P1 Si1, two-dimensional structure, in the unit cell of GeP by HSE06@PBE → computed smallest direct gap 2.417 eV
SrCaO2 (R-3m), -2.4% uniaxial strain along [0001] by HSE06+D4 → computed smallest direct gap 5.167 eV
Hf1 O3 Sn1 (R$\bar{3}$), biaxially strained by -3% in the (0001) plane by PBE0@PBE → computed smallest direct gap 4.787 eV
Al5 In1 N6 (P3m1), [1$\bar{1}$00]–[11$\bar{2}$0] shear strain: +5.4% by HSE06@PBE → computed smallest direct gap 2.466 eV
Hf1 O8 Ti1 Zr2 (P$\bar{4}$2m) by HSE06 → computed smallest direct gap 5.080 eV
LaGaO3 (Imma), +1.5% biaxial strain in the (010) plane by r2SCAN+D4 → computed smallest direct gap 4.269 eV [experimental value: unstrained LaGaO3 (orthorhombic perovskite, Pnma): band gap = 4.4 eV]
S3 Se1 Zn4 (P3m1) by PBE → computed smallest direct gap 1.643 eV
Al2 B3 N5 (Cm) by HSE06 → computed smallest direct gap 4.312 eV
CdZnTe2 (P3m1) by SCAN → computed smallest direct gap 1.082 eV
Al1 As3 Ga2 (P3m1), (0001)-plane biaxial strain: -2.25%, cell clamped out of plane by PBE0@PBE → computed smallest direct gap 2.531 eV
MoS2, sheet by HSE06 → computed smallest direct gap 2.365 eV
Ba4 Hf1 O6 (R$\bar{3}$c) by PBE0@PBE → computed smallest direct gap 5.386 eV
Cs2NaYCl6 (Fm-3m), at 1 GPa by PBEsol → computed smallest direct gap 5.026 eV
As, two-dimensional structure, uniaxial strain of +3% in the sheet plane, transverse to the shortest primitive vector, no Poisson relaxation by PBEsol → computed smallest direct gap 0.347 eV
Ge5Si3 (Cm) by PBE (remark: doubtful: the gap is so narrow that the bands may be crossed or inverted) → computed smallest direct gap 0.051 eV
GaAlBN3 (P3m1) by PBEsol → computed smallest direct gap 3.284 eV
alpha-CaAlF5 (C2/c) by PBE0@PBE → computed smallest direct gap 10.18 eV
hexagonal ZnSe, +1% [0001] uniaxial strain by PBEsol → computed smallest direct gap 1.226 eV [experimental value: unstrained ZnSe (wurtzite, P63mc): band gap = 2.79 eV (0 K)]
Al1 Cu2 Ga1 O4 (P$\bar{3}$m1) by HSE06+D3(BJ)-ATM → computed smallest direct gap 3.898 eV
Ca3 N1 P1 (Pm$\bar{3}$m) by HSE06@PBE → computed smallest direct gap 1.931 eV
La1 Mg2 N4 Ta1 (I$\bar{4}$m2) by r2SCAN → computed smallest direct gap 0.911 eV
O3 Sc2 (R$\bar{3}$c) by HSE06 → computed smallest direct gap 6.146 eV [experimental value: O3 Sc2 (Ia-3): band gap = 6.3 eV]
Mo1 Se1 Te1 (P$\bar{6}$m2), biaxially strained by +1.5% in the (0001) plane by HSE06 → computed smallest direct gap 1.361 eV
Al2 As1 Ga1 Sb2 (P3m1), biaxially strained by -2.25% in the (0001) plane by B3PW91 → computed smallest direct gap 1.178 eV
Ag5Ti2F13 (C2/m) by PBE → computed smallest direct gap 2.002 eV
Mg1 O4 Zn3 (Pm) by r2SCAN → computed smallest direct gap 1.825 eV [experimental value: Mg1 O4 Zn3 (alloy, P63mc): band gap = 3.83 eV (film, optical absorption)]
Se4 Si1 Sn1 (C2), biaxially strained by -4.5% in the (010) plane by PBEsol+D3 → computed smallest direct gap 0.787 eV
Hf3 S4 Se2, two-dimensional structure by PBE → computed smallest direct gap 1.083 eV
NaLiS (P63/mmc) by GW (G0W0 from PBE) → computed smallest direct gap 4.771 eV
Br3 Cs1 Cu2 (Cmcm) by PBE+D3 → computed smallest direct gap 1.484 eV [experimental value: optical gap = 3.89 eV (powder, photoluminescence excitation peak at room temperature)]
Ga1 In1 Se4 Tl2 (I$\bar{4}$2m), uniaxial strain ∥ [001]: +4.5%, transverse dimensions constant by r2SCAN → computed smallest direct gap 1.234 eV
Cu2 Ga1 In1 O4 (P$\bar{3}$m1) by PBEsol → computed smallest direct gap 0.981 eV